First-principles data

Compound	Symmetry	Case	Functional	Volume [Å³/atom]	experiment
zinc tin diarsenide	R3m	-	r2SCAN	25.3	ZnSnAs2 (I-42d): volume = 25.04 Å³/atom (diffraction)
molybdenum dinitride	P-6m2	at 16 GPa	r2SCAN	9.1	-
PtMoNbTi	F-43m	-	SCAN	15.9	-
Ba3V2O8	R-3m	-1% biaxial strain in the (0001) plane	PET-OMat-S (machine-learned potential)	16.5	unstrained Ba3V2O8 (R-3m): volume = 15.79 Å³/atom (diffraction)
SrAsH	P21/m	-	rev-vdW-DF2	22.3	-
Mg5CdZn2O8	P4/mmm	at 2.5 GPa	HSE06	9.9	-
SrZnSi	P63/mmc	-	rev-vdW-DF2	23.8	-
GaAl2Sc3N6	P3m1	-	r²SCAN+D3(BJ)	12.4	-
AuRb2I	Cmcm	-	HSE06	45.3	-
Ca3SiO	Imma	-3.6% uniaxial strain along [010]	BEEF-vdW	20.8	unstrained Ca3SiO (Pnma): volume = 20.98 Å³/atom (diffraction)
Mg3SeS2	Cmcm	-	PET-OMAD-S (machine-learned potential)	18.4	-
Al5Zr4B3	P-6m2	-	r²SCAN+D3(BJ)-ATM	15.1	-
TiNbAl2	P4/mmm	-	PET-OMat-S (machine-learned potential)	16.5	-
SrAg2In	F-43m	-	vdW-DF3-opt2	23.8	-
hexagonal-diamond germanium	-	2H diamond input geometry	PET-OMAD-S (machine-learned potential)	22.8	Ge (Fd-3m): volume = 22.64 Å³/atom (298 K, diffraction)
In2AgBaGe	Imm2	-	PET-OMat-S (machine-learned potential)	27.2	-